First-principles data

| crystal | symmetry | case | measured | functional | remark | calculated band gap [eV] |
|---|---|---|---|---|---|---|
| ZrSi2CGe2 | Imm2, No. 44 | ε_biax = +3% in the (100) plane | - | r2SCAN | - | 0.00 |
| t-Se | - | ε_biax = +4.5% in the (0001) plane | unstrained Se (hexagonal selenium, P3121): band gap = 1.8 eV (quoted experimental value) | LDA | doubtful: it relaxed to a cell whose proportions differ from the given one's by over 8% | 0.60 |